Simulation summary

compound  space group  functional  cell volume per atom [Å^3/atom]  measured
Zr₃Nb₂Ge₃B  P1̄  DFT (r2SCAN)  17.1  -
KBiO2  C2/c  DFT (r2SCAN)  19.1  volume 18.92 Å³/atom (diffraction)
YFeSi₂  Cmcm  DFT (r2SCAN)  16.8  -
KLiCoH₅  Amm2  DFT (r2SCAN)  10.9  -
chalcopyrite CuGaSe2  I-42d  hybrid DFT (HSE06)  22.2  volume 21.76 Å³/atom (293 K, diffraction)
MoTc3AlB4  Pmm2  DFT (r2SCAN)  10.3  -
La₂RuCu  Fm3̄m  DFT (PBEsol)  22.1  -
ZrNb₆  I4/mmm  DFT (PBEsol)  18.1  -
LuThO₃I  P4/nmm  optB86b-vdW  18.7  -
indium monosulfide (InS)  P4₁22  r²SCAN+rVV10  22.5  InS (Pnnm): volume 23.29 Å³/atom (diffraction)
NaBiTe2  I41/amd  r²SCAN+rVV10  31.8  -
distorted rutile molybdenum dioxide  -  DFT (r2SCAN)  10.9  volume 10.83 Å³/atom (diffraction)
MgInCl₃  R3m  DFT (r2SCAN)  24.8  -
BaBeCl₄  I4₁/a  DFT (r2SCAN)  25.6  -
Pb(IO3)2  Pbcn  r²SCAN+rVV10  15.4  -
CaTc₂Ge₂  I4/mmm  DFT (PBE)  18.5  -
Li₂FeF₅  Cm  r²SCAN+U  10.7  -
Na₂HgO₂  I4/mmm  hybrid DFT (HSE06)  15.6  volume 15.49 Å³/atom (diffraction)
octalithium stannate (Li₈SnO₆)  R3̄  r²SCAN+rVV10  8.6  volume 8.77 Å³/atom (diffraction)
CoBeB3  Pmn21  DFT (r2SCAN)  7.6  -
CaMgGeO4  Pnma  DFT (r2SCAN)  12.8  -
LiWSbO₆  Pbcn  r²SCAN+rVV10  10.7  -
ZrCuGe  P4/nmm  DFT (r2SCAN)  16.3  -
Y4Sn3  I-43d  DFT (r2SCAN)  28.7  -